Calculated properties

formula & symmetry & case & method & remark & highest-frequency Γ mode without LO–TO splitting [cm-1] & measured \\
\hline
O6 Pb2 Ru1 Sn1 & P4/mmm & - & MACE-MPA-0 (machine-learned potential) & without LO-TO splitting & 704 & - \\
BSbO4 & P3121 & - & DFT (PBE) & without LO-TO splitting & 1009 & - \\
tin phosphide Sn$_3$P$_4$ & P6$_3$/m, hexagonal & - & PET-MAD-S 1.6 (machine-learned potential) & without LO-TO splitting & 381 & - \\
copper niobium oxide CuNbO$_3$ & R3c, rhombohedral & - & MACE-MPA-0+D3(BJ) (machine-learned potential) & without LO-TO splitting & 760 & - \\
wurtzite MgO & P63mc & - & DFT (PBE) & without LO-TO splitting & 516 & MgO (rocksalt, Fm-3m): highest zone-centre phonon = 396 cm⁻¹ (single crystal, 300 K, infrared spectroscopic ellipsometry) \\
iridium nickel silicide IrNiSi$_2$ & Pmn2$_1$, orthorhombic & - & MACE-MPA-0 (machine-learned potential) & without LO-TO splitting & 439 & - \\
CdZnTe2 & R3m & - & DFT (r2SCAN) & without LO-TO splitting & 171 & - \\
L10 FeNi & P4/mmm, tetragonal & +1% biaxial strain in the (001) plane & PET-OMat-S (machine-learned potential) & without LO-TO splitting & 280 & - \\
ordered Si$_{0.5}$Ge$_{0.5}$ & P$\bar{3}$m1, trigonal & -1.2% biaxial strain in the (0001) plane & GFN1-xTB (tight binding) & without LO-TO splitting & 447 & Si0.5Ge0.5 (diamond-type random alloy, Fd-3m): highest zone-centre phonon = 490 cm⁻¹ (film, 300 K, Raman scattering) \\
MgSiO3 & C2/m & - & SevenNet-0 (machine-learned potential) & without LO-TO splitting & 1007 & MgSiO3 (R-3): highest zone-centre phonon = 802 cm⁻¹ (powder, 293 K, Raman spectroscopy) \\
titanium aluminide & P$\bar{6}$m2, hexagonal & +1% biaxial strain in the (0001) plane & DFT (PBE) & without LO-TO splitting & 338 & - \\
anti-CdCl2-type Cs2O & R-3m & - & DFT (r2SCAN) & without LO-TO splitting & 281 & - \\
ordered GaTe$_{0.5}$Se$_{0.5}$ & P$\bar{6}$m2, hexagonal & at 4 GPa & PET-MAD-S 1.6+D3(BJ) (machine-learned potential) & without LO-TO splitting & 325 & - \\
bismuth phosphide & R3m, rhombohedral & - & PET-OMAD-S (machine-learned potential) & without LO-TO splitting & 209 & - \\
NbSiC$_2$ & P3m1, trigonal & - & MACE-MPA-0 (machine-learned potential) & without LO-TO splitting & 528 & - \\
LiCaHfNbO$_6$ & F$\bar{4}$3m, cubic & - & DFT (PBEsol) & without LO-TO splitting & 933 & - \\
rhombohedral aluminum carbide & - & - & DFT (PBEsol) & without LO-TO splitting & 857 & highest zone-centre phonon = 864.4 cm⁻¹ (powder, Raman) \\
gold chromium cobalt oxide AuCr$_2$CoO$_4$ & C2/m, monoclinic & - & MACE-MPA-0 (machine-learned potential) & without LO-TO splitting & 603 & - \\
ordered Mg$_{0.5}$Zn$_{0.5}$Se & R3m, rhombohedral & at 1.5 GPa & DFT (PBEsol) & without LO-TO splitting & 306 & - \\
Pd$_3$In$_2$Bi$_2$ intermetallic & C2/m, monoclinic & - & SevenNet-0 (machine-learned potential) & without LO-TO splitting & 159 & - \\
InAl$_2$Sb$_2$As & Imm2, orthorhombic & - & DFT (PBEsol) & without LO-TO splitting & 344 & - \\
NaCl-type cesium iodide & - & - & DFT (r2SCAN) & without LO-TO splitting & 62 & CsI (Pm-3m): highest zone-centre phonon = 63.7 cm⁻¹ (give or take 1.7) \\
CSi$_3$ & P$\bar{4}$m2, tetragonal & - & Tersoff (force field) & without LO-TO splitting & 870 & - \\
matlockite-type SrFCl & - & - & DFT (PBEsol) & without LO-TO splitting & 311 & - \\
Mg$_2$Sn$_2$GeO$_8$ & C2/m, monoclinic & - & MACE-MPA-0 (machine-learned potential) & without LO-TO splitting & 686 & - \\
2H-WSe2 & P63/mmc & at 2 GPa & PBE+D3(BJ) & without LO-TO splitting & 310 & WSe2 (P63/mmc) at ambient pressure: highest zone-centre phonon = 310 cm⁻¹ (resonant Raman scattering) \\
ordered CsI$_{0.5}$Br$_{0.5}$ & Fm$\bar{3}$m, cubic & - & DFT (PBE) & without LO-TO splitting & 61 & - \\
barium calcium titanium oxide BaCa$_2$Ti$_3$O$_9$ & Cmmm, orthorhombic & - & rigid-ion Morse (force field) & without LO-TO splitting & 794 & - \\
ordered Zr$_{0.5}$Hf$_{0.5}$O$_2$ & P2/c, monoclinic & - & DFT (PBE) & without LO-TO splitting & 767 & - \\
bismuth oxyselenide & I4/mmm, tetragonal & +4.5% uniaxial strain along [001], other dimensions held & PBE+D3(BJ) & without LO-TO splitting & 432 & - \\
HgZnSSe & P3m1, trigonal & +1.6% biaxial strain in the (0001) plane & Stillinger-Weber (force field) & without LO-TO splitting & 413 & - \\
TiW & Cmmm & +2% biaxial strain in the (010) plane & DFT (PBE) & without LO-TO splitting & 217 & - \\